DFT results

We ran MACE-MPA-0+D3(BJ) (machine-learned potential) on In3Al2NP4 (Cm) and found that its Hill shear modulus is 31.90 GPa, its E_Hill is 85.35 GPa, its polycrystalline Poisson's ratio ν (Hill average) is 0.338, its empirically predicted hardness HV is 4.817 GPa, its polycrystalline longitudinal elastic wave velocity vl is 5.521 km s⁻¹ and its speed of sound (shear waves, polycrystal) is 2.733 km s⁻¹.

When tetragonal TiVC (I41md) is calculated with PET-OMat-S (machine-learned potential), the Hill shear modulus is 78.08 GPa, the E_Hill is 201.4 GPa, the C11 is 298.4 GPa, the C12 is 85.04 GPa, the C13 is 136.8 GPa and the C33 is 165.0 GPa.

We ran MEAM (force field) on tetragonal MnFe5Ni4 (P4mm) and found that its Hill shear modulus is 61.36 GPa, its E_Hill is 164.7 GPa, its C11 is 301.2 GPa, its C12 is 85.95 GPa, its C13 is 131.1 GPa and its C33 is 261.5 GPa.

We ran PET-MAD-S 1.6 (machine-learned potential) on Mo2Rh2Pt5 (C2/m) and found that its Hill shear modulus is 111.5 GPa, its E_Hill is 290.4 GPa, its polycrystalline Poisson's ratio ν (Hill average) is 0.302, its polycrystalline longitudinal elastic wave velocity vl is 4.810 km s⁻¹, its speed of sound (shear waves, polycrystal) is 2.561 km s⁻¹ and its elastic Debye temperature θD is 346.2 K.

When cubic NbNiSn (F-43m) is calculated with MACE-MPA-0 (machine-learned potential), the Hill shear modulus is 78.09 GPa, the E_Hill is 202.8 GPa, the C11 is 270.0 GPa, the C12 is 116.5 GPa, the C44 is 78.99 GPa and the polycrystalline Poisson's ratio ν (Hill average) is 0.298.

We ran HSE on cubic Sr4AgAu3Bi4 (P-43m) and found that its Hill shear modulus is 18.56 GPa, its E_Hill is 49.08 GPa, its highest zone-center phonon frequency of the computed cell is 133.8 cm-1, its ΔE_mix vs. F-43m SrAuBi and F-43m SrAgBi is 1.989 meV per atom, its polycrystalline Poisson's ratio ν (Hill average) is 0.322 and its polycrystalline longitudinal elastic wave velocity vl is 2.870 km s⁻¹.

We ran PET-MAD-S 1.6+D3(BJ) (machine-learned potential) on monoclinic HfZrMo4O16 (C2/m) and found that its Hill shear modulus is 27.81 GPa, its E_Hill is 64.22 GPa, its highest zone-center phonon frequency of the computed cell is 979.4 cm-1, its ΔE_mix vs. C2/m ZrMo2O8 and C2/m HfMo2O8 is -0.009 meV per atom, its polycrystalline Poisson's ratio ν (Hill average) is 0.155 and its polycrystalline longitudinal elastic wave velocity vl is 3.805 km s⁻¹.

We ran PET-OMat-S (machine-learned potential) on monoclinic Ag2Ga4As2Se3S (C2) and found that its Hill shear modulus is 23.20 GPa, its E_Hill is 60.82 GPa, its highest zone-center phonon frequency of the computed cell is 289.0 cm-1, its ΔE_mix vs. I-4m2 AgGa2AsSe2 and I-4m2 AgGa2AsS2 is -0.033 meV per atom, its polycrystalline Poisson's ratio ν (Hill average) is 0.311 and its polycrystalline longitudinal elastic wave velocity vl is 4.054 km s⁻¹.

We ran MACE-MPA-0+D3(BJ) (machine-learned potential) on Sb2SeTe2 (P-1) and found that its Hill shear modulus is 16.69 GPa, its E_Hill is 43.01 GPa and its polycrystalline Poisson's ratio ν (Hill average) is 0.289.

When trigonal Cs2LiIrBr6 (P-3m1) is calculated with GGA-PBEsol, the Hill shear modulus is 5.54 GPa, the E_Hill is 14.27 GPa, the C11 is 25.95 GPa, the C12 is 7.91 GPa and the C13 is 2.79 GPa.

We ran HSE on monoclinic RbLi2AcSb2 (C2/m) and found that its Hill shear modulus is 19.93 GPa, its E_Hill is 47.36 GPa, its polycrystalline Poisson's ratio ν (Hill average) is 0.188, its polycrystalline longitudinal elastic wave velocity vl is 3.247 km s⁻¹, its speed of sound (shear waves, polycrystal) is 2.012 km s⁻¹ and its elastic Debye temperature θD is 208.0 K.

We ran PET-OMat-S (machine-learned potential) on monoclinic Ca2AuP (Cm) and found that its Hill shear modulus is 14.30 GPa, its E_Hill is 38.06 GPa, its polycrystalline Poisson's ratio ν (Hill average) is 0.331, its polycrystalline longitudinal elastic wave velocity vl is 3.484 km s⁻¹, its speed of sound (shear waves, polycrystal) is 1.752 km s⁻¹ and its elastic Debye temperature θD is 193.9 K.

We ran rVV10 on monoclinic SnPb3Se4 (C2/m) and found that its Hill shear modulus is 13.67 GPa, its E_Hill is 35.03 GPa and its polycrystalline Poisson's ratio ν (Hill average) is 0.281.

We ran PET-MAD-S 1.6 (machine-learned potential) on rhombohedral LaPt4Zn2Al (R-3m) and found that its Hill shear modulus is 47.03 GPa, its E_Hill is 125.4 GPa, its C11 is 222.4 GPa, its C12 is 118.5 GPa, its C13 is 79.35 GPa and its C33 is 160.5 GPa.

When orthorhombic Ba4Cu2O4IClBr2 (Amm2) is calculated with MACE-MPA-0 (machine-learned potential), the Hill shear modulus is 17.05 GPa, the E_Hill is 40.69 GPa, the highest zone-center phonon frequency of the computed cell is 367.3 cm-1, the ΔE_mix vs. I4mm Ba2CuO2ClBr and I4mm Ba2CuO2IBr is 3.568 meV per atom, the polycrystalline Poisson's ratio ν (Hill average) is 0.193 and the polycrystalline longitudinal elastic wave velocity vl is 2.954 km s⁻¹.

Experiment gives TiO2 (P42/mnm) a shear modulus of 112.4 GPa (rutile, ultrasonic), a Young's modulus of 283 GPa (rutile, ceramic), a C11 of 270 GPa (rutile, single crystal), a C12 of 176 GPa (rutile, single crystal, 293 K), a C13 of 147 GPa (rutile, single crystal) and a C33 of 483.95 GPa (rutile, single crystal, 298 K). We ran SevenNet-l3i5 (machine-learned potential) on rutile titanium dioxide (P42/mnm) and found that its Hill shear modulus is 100.3 GPa, its E_Hill is 260.7 GPa, its C11 is 261.4 GPa, its C12 is 177.3 GPa, its C13 is 165.3 GPa and its C33 is 456.1 GPa.

When Si (Fd-3m) is measured, the shear modulus is 66.2 GPa, the Young's modulus is 160 GPa (roughly), the longitudinal speed of sound is 9.04 km/s and the transverse speed of sound is 5.34 km/s. When Si (diamond cubic, Fd-3m) is measured, the Poisson's ratio is 0.28 (300 K, (100) orientation). When Si (diamond, Fd-3m) is measured, the Knoop hardness is 1150 kgf/mm², or 11.28 GPa (300 K). We ran GFN1-xTB (tight binding) on open-framework silicon (Si24) and found that its Hill shear modulus is 33.37 GPa, its E_Hill is 86.66 GPa, its polycrystalline Poisson's ratio ν (Hill average) is 0.299, its empirically predicted hardness HV is 5.038 GPa, its polycrystalline longitudinal elastic wave velocity vl is 7.689 km s⁻¹ and its speed of sound (shear waves, polycrystal) is 4.120 km s⁻¹.

We ran PET-OMAD-S (machine-learned potential) on triclinic Sc4Mo4B5C (P1) and found that its Hill shear modulus is 81.97 GPa, its E_Hill is 203.3 GPa, its highest zone-center phonon frequency of the computed cell is 654.2 cm-1, its ΔE_mix vs. C2/m Sc2Mo2C3 and C2/m Sc2Mo2B3 is 10.63 meV per atom, its polycrystalline Poisson's ratio ν (Hill average) is 0.240 and its polycrystalline longitudinal elastic wave velocity vl is 6.628 km s⁻¹.

We ran MACE-MPA-0 (machine-learned potential) on tetragonal VMoRu (P4/nmm) and found that its Hill shear modulus is 99.24 GPa, its E_Hill is 267.1 GPa, its C11 is 409.9 GPa, its C12 is 220.1 GPa, its C13 is 226.7 GPa and its C33 is 438.4 GPa.

When tetragonal SnGe2Si5 (P-42m) is calculated with GGA-PBEsol, the Hill shear modulus is 50.78 GPa, the E_Hill is 125.1 GPa, the C11 is 128.3 GPa, the C12 is 52.22 GPa, the C13 is 52.57 GPa and the C33 is 128.8 GPa.

When trigonal InSiCN (P3m1) is calculated with MACE-MPA-0+D3(BJ) (machine-learned potential), the Hill shear modulus is 79.78 GPa, the E_Hill is 206.7 GPa, the C11 is 286.1 GPa, the C12 is 115.0 GPa, the C13 is 87.66 GPa and the C33 is 364.9 GPa.

We ran SevenNet-0 (machine-learned potential) on rhombohedral Mg3CdPt6Si2 (R3m) and found that its Hill shear modulus is 27.43 GPa, its E_Hill is 77.31 GPa, its highest zone-center phonon frequency of the computed cell is 353.1 cm-1, its ΔE_mix vs. R-3m Mg2Pt3Si and R-3m Cd2Pt3Si is -5.620 meV per atom, its polycrystalline Poisson's ratio ν (Hill average) is 0.409 and its polycrystalline longitudinal elastic wave velocity vl is 3.883 km s⁻¹.

When monoclinic Ba4SrCaO6 (C2/m) is calculated with LDA, the Hill shear modulus is 49.38 GPa, the E_Hill is 125.5 GPa, the highest zone-center phonon frequency of the computed cell is 425.6 cm-1, the polycrystalline Poisson's ratio ν (Hill average) is 0.271, the polycrystalline longitudinal elastic wave velocity vl is 5.194 km s⁻¹ and the speed of sound (shear waves, polycrystal) is 2.912 km s⁻¹.

We ran GGA-PBEsol on cubic Al4As3P (Pm-3m) and found that its Hill shear modulus is 31.97 GPa, its E_Hill is 86.09 GPa, its ΔE_mix vs. Fm-3m AlAs and Fm-3m AlP is 14.14 meV per atom, its polycrystalline Poisson's ratio ν (Hill average) is 0.346, its polycrystalline longitudinal elastic wave velocity vl is 5.626 km s⁻¹ and its speed of sound (shear waves, polycrystal) is 2.729 km s⁻¹.

When tetragonal HfAg4Zn5 (P4/mmm) is calculated with PET-MAD-S 1.6 (machine-learned potential), the Hill shear modulus is 27.54 GPa, the E_Hill is 75.27 GPa, the C11 is 108.6 GPa, the C12 is 89.14 GPa, the C13 is 89.58 GPa and the C33 is 97.08 GPa.

When Mn2CoNi (I-4m2) is calculated with MEAM (force field), the Hill shear modulus is 57.76 GPa, the E_Hill is 155.1 GPa, the C11 is 217.5 GPa, the C12 is 140.7 GPa, the C13 is 136.1 GPa and the C33 is 218.8 GPa.

We ran SevenNet-0 (machine-learned potential) on tetragonal V2Ir3Al (P4/mmm) and found that its Hill shear modulus is 43.24 GPa, its E_Hill is 122.2 GPa, its C11 is 267.0 GPa, its C12 is 212.8 GPa, its C13 is 229.0 GPa and its C33 is 251.6 GPa.

When tetragonal CoNi2 (I41/amd) is calculated with MEAM (force field), the Hill shear modulus is 92.35 GPa, the E_Hill is 239.7 GPa, the C11 is 276.5 GPa, the C12 is 158.9 GPa, the C13 is 157.4 GPa and the C33 is 276.5 GPa.

When orthorhombic Ca2YAu2AgIn3 (Amm2) is calculated with MACE-MPA-0 (machine-learned potential), the Hill shear modulus is 22.93 GPa, the E_Hill is 60.26 GPa, the polycrystalline Poisson's ratio ν (Hill average) is 0.314, the polycrystalline longitudinal elastic wave velocity vl is 3.305 km s⁻¹, the speed of sound (shear waves, polycrystal) is 1.720 km s⁻¹ and the elastic Debye temperature θD is 198.2 K.

We ran MACE-MPA-0 (machine-learned potential) on Mn5PtC2 (Immm) (remark: doubtful: the cell is unstable against strain in DFT) and found that its Hill shear modulus is 102.0 GPa, its E_Hill is 262.6 GPa, its polycrystalline Poisson's ratio ν (Hill average) is 0.287, its polycrystalline longitudinal elastic wave velocity vl is 5.818 km s⁻¹, its speed of sound (shear waves, polycrystal) is 3.180 km s⁻¹ and its elastic Debye temperature θD is 487.5 K.

We ran SevenNet-l3i5 (machine-learned potential) on trigonal Mg6IrPd2 (P-3m1) and found that its Hill shear modulus is 11.95 GPa, its E_Hill is 34.00 GPa, its C11 is 118.6 GPa, its C12 is 69.94 GPa, its C13 is 41.90 GPa and its C33 is 123.2 GPa.

We ran PET-MAD-S 1.6 (machine-learned potential) on tetragonal SrRhAuGa2 (P4/nmm) and found that its Hill shear modulus is 33.04 GPa, its E_Hill is 87.54 GPa, its C11 is 136.8 GPa, its C12 is 53.47 GPa, its C13 is 65.82 GPa and its C33 is 107.2 GPa.